Simulation summary

Within PBE+D3(BJ), AgAuBr2 [P3m1] is found to have an energy of formation of -0.17 eV/atom.

Within DFT-HSE06, GaBAs$_2$ [R3m] is found to have a theoretical smallest direct gap of 1.084 eV.

Within DFT-PBE, Hf5CoSn3 [P63/mcm] is found to have an energy of formation of -0.40 eV/atom.

TiNbAl6 [C2/m] (+1% biaxial strain in the (100) plane) was studied in rev-vdW-DF2, where its density of states within about 0.2 eV of the Fermi level equals 0.345 states/eV per atom, its energy relative to the unstrained cell equals 2.885 meV/atom and its mean in-plane stress, positive in tension equals 2.735 GPa.

Within HSE06@PBE, thortveitite-type indium digermanate (P = 6 GPa) is found to have a theoretical smallest direct gap of 3.764 eV. Experimentally, In2Ge2O7 (C2/m) at ambient pressure has a band gap of 4.43 eV.

Within DFT-PBE, ZrSnSe$_4$ [P-4m2] is found to have a lowest optical phonon at the zone centre (negative if imaginary) of 45.43 cm⁻¹.

MgCdZn$_2$O$_4$ [Amm2] (uniaxial strain ∥ [100]: -1%) was studied in DFT-PBE, where its longest distance from Zn to its first shell of neighbours equals 2.071 Å and its mean transverse strain equals 0.413 %.

Pd4Ni2Ge3 [Amm2] was studied in PET-OMat-S (machine-learned potential) (remark: without LO-TO splitting), where its top optical phonon equals 258 cm-1.

Ti$_3$Co$_3$Ge$_2$Si [P-62m] ((0001) plane strained biaxially by -1.5%) was studied in DFT-PBEsol, where its strain normal to the (0001) plane equals 1.546 %.

Ga$_3$AlN$_4$ [Cm] ((100) plane strained biaxially by +1%) was studied in PET-MAD-S 1.6 (machine-learned potential), where its energy relative to the unstrained cell equals 3.085 meV/atom and its mean in-plane stress, positive in tension equals 4.326 GPa.

Within DFT-PBEsol, MnIr3 [Cmcm] is found to have a volume of 13.4 Å³/atom.

Al$_2$PAs [P-4m2] was studied in GW (G0W0@LDA), where its theoretical smallest direct gap equals 2.057 eV.

Ga3InAs4 [P-43m] was studied in PBE+D3, where its theoretical band gap equals 0.00 eV. Experimentally, In0.25Ga0.75As (alloy, F-43m) has a band gap of 1.18 eV (film, strained on GaAs, optical measurement).

Hg$_3$STe$_2$ [P3m1] (uniaxial strain ∥ [0001]: +1.5%) was studied in DFT-PBEsol, where its lattice constant a equals 4.443 Å, its lattice constant c equals 11.11 Å, its density equals 7.773 g/cm³, its mean distance to the nearest neighbour equals 2.689 Å, its shortest distance from S to its first shell of neighbours equals 2.544 Å and its longest distance from S to its first shell of neighbours equals 2.659 Å.

t-hafnium(IV) oxide was studied in HSEsol, where its theoretical smallest direct gap equals 6.310 eV. Measurements on HfO2 (monoclinic, P21/c) find a smallest direct gap of 5.61 eV (powder, 300 K, diffuse reflectance).

Within DFT-r2SCAN, Sr2SnPbO6 [P4/mmm] (at 6 GPa) is found to have a theoretical smallest direct gap of 1.762 eV.

Ti$_2$TaMoSe$_8$ [Pmm2] ((010) plane strained biaxially by -2.4%) was studied in rev-vdW-DF2, where its volume equals 20.8 Å³/atom.

Within PET-OMat-S (machine-learned potential), L12 AgPt3 [Pm-3m] (-3% uniaxial strain along [001]) is found to have a volume of 15.9 Å³/atom. As measured, unstrained AgPt3 (Pm-3m) has a volume of 14.83 Å³/atom (diffraction).

Within PET-OMat-S (machine-learned potential), La$_2$FeCoSi$_2$ [P-4m2] (remark: without LO-TO splitting) is found to have a top optical phonon of 373 cm-1.

In$_3$GaTeSe$_3$ [Pm] ((001) plane strained biaxially by -1.5%) was studied in PBE+D3(BJ), where its volume equals 28.9 Å³/atom.

Within DFT-PBEsol, a sheet of MoSe2 (+2.4% uniaxial strain in its plane, at right angles to a shortest lattice vector, other dimensions held) is found to have a theoretical band gap of 1.46 eV.

WNbS$_4$ [P-6m2] (P = 1.5 GPa) was studied in rev-vdW-DF2, where its density of states within about 0.2 eV of the Fermi level equals 0.429 states/eV per atom.

Within DFT-PBE, AuAg [R-3m] is found to have a volume of 18.0 Å³/atom.

molybdenum sulfoselenide [P-3m1] (uniaxial strain ∥ [11-20]: -1%) was studied in GFN1-xTB (tight binding) (remark: doubtful: it relaxed to a cell whose proportions differ from the given one's by over 8%), where its energy relative to the unstrained cell equals 0.776 meV/atom and its uniaxial stress, positive in tension equals -1.315 GPa.